Simulation summary

When trigonal GeTi3O8 (P312) ([0001] axis strained uniaxially by -1.5%) is calculated with DFT-PBEsol, the a-axis lattice constant is 5.831 Å, the length of lattice vector c is 18.77 Å, the ρ_calc is 2.069 g/cm^3, the average nearest-neighbor distance is 1.773 Å, the minimum distance from Ge to its nearest neighbors is 1.736 Å and the longest Ge bond length in the first coordination shell is 1.742 Å.
We ran hybrid DFT (HSE06) on La2FeAlO6 (Fm-3m) (at 7.5 GPa) (remark: doubtful: the step to a band edge, which was taken from another method's bands, may not hold here) and found that its calculated VBM–CBM gap is 2.05 eV.
When triclinic CoCs4Ge2O7 (P-1) is calculated with PBE+U, the magnetic moment per atom is 0.21 μB/atom.
We ran DFT-PBEsol on orthorhombic TiCdH3F3 (Pmmm) (+2.4% [010] uniaxial strain, lateral dimensions fixed) and found that its density of states N(E) averaged over approximately EF ± 0.2 eV is 0.137 states/eV per atom, its DOS spin polarization near EF is 66.08 %, its highest spin magnetic moment among all atomic sites is 0.320 μB, its E_strained − E_unstrained is 4.534 meV per atom and its applied uniaxial stress (σ > 0 for tension) is 4.501 GPa.
When rhombohedral BiLiO2 (R-3m) is calculated with DFT (r2SCAN), the ρ_calc is 7.662 g/cm^3, the average nearest-neighbor distance is 2.369 Å, the a-axis lattice constant is 3.447 Å, the length of lattice vector c is 15.67 Å and the average nearest-neighbor distance at the 6-coordinate Li site is 2.358 Å.
When monoclinic GaLiSiO4 (C2/m) is calculated with MACE-MPA-0 (machine-learned potential) (remark: without LO-TO splitting), the maximum zone-center phonon frequency (no LO-TO splitting) is 936 cm-1.
We ran PBE+U on cubic VInO2 (Fd-3m) and found that its enthalpy of formation is -1.57 eV atom⁻¹.
When rhombohedral Al2YLaO6 (R32) is calculated with DFT-PBE, the V/N is 10.8 Å3/atom.
We ran vdW-DF-C09 on cubic Zn3AsSb (Pm-3m) (remark: doubtful) and found that its density of states N(E) averaged over approximately EF ± 0.2 eV is 0.859 states/eV per atom.
When tetragonal SeO2 (P41212) is calculated with SevenNet-0 (machine-learned potential), the frequency of the highest optical mode at Γ in the computed cell is 838.4 cm-1.
We ran DFT-PBEsol on orthorhombic TaTi2HfSi4 (Pmmm) (at 8 GPa) and found that its V/N is 14.5 Å3/atom.
When monoclinic Al2Cd2InScO8 (Pm) (at 3 GPa) is calculated with DFT (r2SCAN), the electron band mass is 0.35 m₀.
When rock-salt RbCl (Fm-3m) (-1.5% biaxial strain in the (001) plane) is calculated with DFT (LDA), the calculated Eg (direct) is 4.628 eV. When unstrained RbCl (NaCl type, Fm-3m) is measured, the band gap is 8.2 eV.
We ran DFT (r2SCAN) on HfPbGeSiO8 (P-1) and found that its a-axis lattice constant is 4.645 Å, its b-axis lattice constant is 5.514 Å, its length of lattice vector c is 5.516 Å, its ρ_calc is 7.864 g/cm^3 and its average nearest-neighbor distance is 1.868 Å.
We ran PET-OMat-S (machine-learned potential) on orthorhombic Hg3S2Se (Imm2) and found that its bulk modulus B0 is 46 GPa.
We ran HSE06@PBE on rhombohedral GaBAs2 (R3m) (at 6 GPa) and found that its calculated Eg (direct) is 1.086 eV.
We ran PET-OMat-S (machine-learned potential) on rutile GeO2 (P42/mnm) and found that its V/N is 9.8 Å3/atom. As measured, it has a volume of 9.23 Å³/atom (diffraction).
When orthorhombic HCoSe2 (Cmcm) is calculated with DFT-PBEsol, the V/N is 16.1 Å3/atom.
We ran DFT-PBEsol on PdGeO2 (R-3m) and found that its a-axis lattice constant is 2.979 Å, its length of lattice vector c is 18.79 Å, its ρ_calc is 7.281 g/cm^3, its average nearest-neighbor distance is 2.028 Å, its minimum distance from Ge to its nearest neighbors is 2.002 Å and its longest Ge bond length in the first coordination shell is 2.002 Å.
We ran rev-vdW-DF2 on monoclinic ordered NiCl1.5Br0.5 (C2/m) ((001)-plane biaxial strain: +1%) and found that its magnetic moment per atom is 0.67 μB/atom.
When AlB7N8 (Cmm2) (-0.5% uniaxial strain along [100]) is calculated with PBE+D3(BJ), the longest Al bond length in the first coordination shell is 1.700 Å and the average Poisson strain is 0.071 %.
When orthorhombic ordered Ta0.25Nb0.75C (Imm2) is calculated with DFT (r2SCAN), the enthalpy of formation is -0.27 eV atom⁻¹.
When rhombohedral GeSb2S4 (R-3m) is calculated with r²SCAN+rVV10, the density of states N(E) averaged over approximately EF ± 0.2 eV is 0.350 states/eV per atom.
When orthorhombic CoMnB2 (Pmn21) is calculated with CHGNet 0.3.0 (machine-learned potential), the V/N is 8.0 Å3/atom.